Compound & Symmetry & System & Theory & Cell volume per atom [A^3/atom] & measured \\
\hline
tin sesquiselenide (Sn2Se3) & R-3m, No. 166 & - & rev-vdW-DF2 & 26 & - \\
InCu5Te4 & P1, No. 1 & - & r²SCAN+rVV10 & 23 & - \\
PtAg3SbTe4 & P21, No. 4 & NSP calculation & r²SCAN+rVV10 & 25 & - \\
Cu2NdLiO4 & P42/mmc, No. 131 & - & r2SCAN meta-GGA & 11 & - \\
ZnCu4O3 & Pmmm, No. 47 & - & r2SCAN meta-GGA & 11 & - \\
In2GeS5 & Imm2 & - & r²SCAN+rVV10 & 24 & - \\
Cd2Ti4N3 & P-3m1 & - & r2SCAN meta-GGA & 13 & - \\
AlYSr2O5 & P21, No. 4 & - & r2SCAN meta-GGA & 15 & - \\
Ti4VO5 & C2/m & - & r2SCAN meta-GGA & 11 & - \\
TcLa2O5 & P21/c, No. 14 & - & HSE06 hybrid DFT & 13 & - \\
In2Mg2SrN4 & P-3m1, No. 164 & - & r2SCAN meta-GGA & 15 & - \\
SnPdFeGeS4 & P-1, No. 2 & NSP calculation & r²SCAN+rVV10 & 19 & - \\
Sb2F5 & P21 & - & r²SCAN+rVV10 & 16 & - \\
SnAg2Sc & Fm-3m, No. 225 & - & r2SCAN meta-GGA & 19 & - \\
Al2Cs26P6Te7 & P-3, No. 147 & - & SCAN & 47 & - \\
half-Heusler SnAuY & - & - & r2SCAN meta-GGA & 25 & SnAuY (P63mc): volume = 22.87 Å³/atom (diffraction) \\